Simulation summary

Crystal  Space group  System  Theory  Remark  Result  experiment
antiperovskite PbCa$_{3}$O  -  -  revPBE+D3(BJ)  -  volume 22 Å³/atom  volume 22.77 Å³/atom (diffraction)
hexagonal molybdenum rhenium sulfide (MoReS$_{4}$)  P$\bar{6}$m2, No. 187  -  GGA-PBE  -  density of states within about 0.2 eV of the Fermi level 0.567 states/eV per atom  -
Hf2SiN4  I-42d  -  optB86b-vdW  -  hole mass (harmonic mean over directions) 0.968 m_e  -
rock-salt InN  Fm-3m  -  RPBE  without LO-TO splitting  highest zone-center phonon frequency 236 cm-1  InN (F-43m): highest zone-centre phonon 457 cm⁻¹ (film, Raman scattering)
tetragonal MnCoNi$_{6}$ intermetallic  P4/mmm, No. 123  -  LDA  -  density of states within about 0.2 eV of the Fermi level 1.342 states/eV per atom; spin polarisation near the Fermi level -49.98 %; largest spin moment on one atom 2.972 μB  -
tetragonal TiCoCuAg intermetallic  P4mm, No. 99  -  GGA-PBEsol  -  resistivity times mean free path, ρλ (along c) 17.69 10⁻¹⁶ Ω m²  -
trigonal Co$_{2}$NBr  P3m1, No. 156  -  PET-OMat-S (machine-learned potential)  -  formation energy 0.2 eV/atom  -
tetragonal hafnium zirconium oxide (HfZr$_{2}$O$_{6}$)  I4/mmm, No. 139  under an applied pressure of 6 GPa  MACE-MPA-0+D3(BJ) (machine-learned potential)  -  volume 11 Å³/atom  -
trigonal AlGa$_{5}$N$_{4}$P$_{2}$  P3m1, No. 156  (0001) in-plane biaxial strain of -4.5%, no out-of-plane cell relaxation  GGA-PBEsol  -  density of states within about 0.4 eV of the Fermi level 0.102 states/eV per atom  -
trigonal Sn$_{3}$STe$_{2}$  P3m1, No. 156  P3m1-ordered, unlike-pair fraction 17%  PET-OMAD-S (machine-learned potential)  -  highest zone-centre vibration of the computed cell 196.7 cm⁻¹; energy relative to the P-3m1 order with 33% unlike pairs 0.855 meV/atom  -
w-AlN  -  -  LDA  -  volume 10 Å³/atom  volume 10.43 Å³/atom (diffraction)
rutile MgF$_{2}$  P4$_{2}$/mnm, No. 136  (001) biaxial strain, ε = +3%  GGA-PBE  without LO-TO splitting  highest zone-center phonon frequency 458 cm-1  unstrained MgF2 (P42/mnm): highest zone-centre phonon 515 cm⁻¹ (polarized Raman scattering at room temperature)
CeB3C3  R3m  +1.5% biaxial strain in the (0001) plane  GGA-PBEsol  -  strain normal to the (0001) plane -1.644 %  -
rhombohedral Al$_{2}$AsSb  R3m, No. 160  (11$\bar{2}$0) biaxial strain, ε = -1%  r2SCAN+rVV10  -  energy relative to the unstrained cell 2.314 meV/atom; mean in-plane stress, positive in tension -1.402 GPa  -
monoclinic Sc$_{2}$Cu$_{2}$S$_{3}$Se  C2, No. 5  under an applied pressure of 0.5 GPa  GLLB-SC  doubtful  hole mass (harmonic mean over directions) 2.961 m_e  -
rhombohedral SnGeO$_{4}$  R$\bar{3}$m, No. 166  -  SCAN  -  mean electron effective mass 0.32 m_e  -
rhombohedral CeHf intermetallic  R$\bar{3}$m, No. 166  -  TPSS  -  formation energy 0.2 eV/atom  -
tetragonal mercury hafnium selenide (Hg$_{2}$HfSe$_{4}$)  I$\bar{4}$, No. 82  -  LDA  -  formation energy -0.5 eV/atom  -
trigonal cadmium copper oxide (CdCu$_{3}$O$_{4}$)  P3m1, No. 156  -  MACE-MPA-0 (machine-learned potential)  -  shear modulus (Hill average) 14.05 GPa; Young's modulus (Hill average) 40.40 GPa; elastic constant C11 131.4 GPa; elastic constant C12 106.3 GPa; elastic constant C13 87.45 GPa; elastic constant C33 143.5 GPa  -
cubic SnBaO$_{3}$  Pm$\bar{3}$m, No. 221  initial symmetry P4mm  GGA-PBEsol  doubtful  mean electronic relative permittivity 5.117  electronic permittivity 4.3 (cubic perovskite, single crystal, 300 K, spectroscopic ellipsometry)
MoReTe4  P-6m2  -  rev-vdW-DF2  -  volume 25 Å³/atom  -
tetragonal Hf$_{2}$Si$_{2}$PI  P4mm, No. 99  -  GGA-PBEsol  -  lattice constant a 3.561 Å; lattice constant c 8.852 Å; density 8.448 g/cm³; mean distance to the nearest neighbour 2.659 Å; shortest distance from P to its first shell of neighbours 2.648 Å; longest distance from P to its first shell of neighbours 2.648 Å  -
Sc3In3AlN7  Cm  +3% biaxial strain in the (001) plane, other dimensions held  GGA-PBE  -  mean electron effective mass 0.16 m_e  -
gallium iodide (GaI$_{3}$)  -  two-dimensional crystal  GGA-PBEsol  -  electron affinity 4.5 eV  -
orthorhombic Ga$_{2}$InSc$_{2}$Y$_{2}$N$_{7}$  Imm2, No. 44  (010) biaxial strain, ε = +2%  GGA-PBEsol  -  hole mass (harmonic mean over directions) 0.473 m_e; energy relative to the unstrained cell 10.62 meV/atom; mean in-plane stress, positive in tension 6.833 GPa  -
Ba3N  P63/mcm  +1% uniaxial strain along [0001]  PBE+D3  -  density of states within about 0.2 eV of the Fermi level 0.718 states/eV per atom; energy relative to the unstrained cell 0.779 meV/atom; uniaxial stress, positive in tension 0.510 GPa  -
PdNiGe  P4/nmm  +3% biaxial strain in the (001) plane  MACE-MPA-0 (machine-learned potential)  -  volume 14 Å³/atom  -
hexagonal potassium antimonide (K$_{3}$Sb)  P6$_{3}$/mmc, No. 194  -  GW (G₀W₀@PBE)  -  theoretical smallest direct gap 0.714 eV  band gap 1.1 eV (α)
cubic LiAgGa$_{2}$ intermetallic  Fm$\bar{3}$m, No. 225  fixed LiPdGa$_{2}$ cell  GGA-PBEsol  without LO-TO splitting  highest zone-center phonon frequency 352 cm-1  -
orthorhombic ZnCdSeTe  Pmm2, No. 25  -  GGA-PBE  -  lowest optical phonon at the zone centre (negative if imaginary) 45.60 cm⁻¹  -
hexagonal tungsten phosphide (WP)  P6$_{3}$mc, No. 186  -  SCAN  doubtful: it includes the strain energy of another functional's geometry  formation energy 0.2 eV/atom  -
CaZn3O4  Amm2  +2% biaxial strain in the (010) plane, other dimensions held  r²SCAN  -  theoretical band gap 1.5 eV  -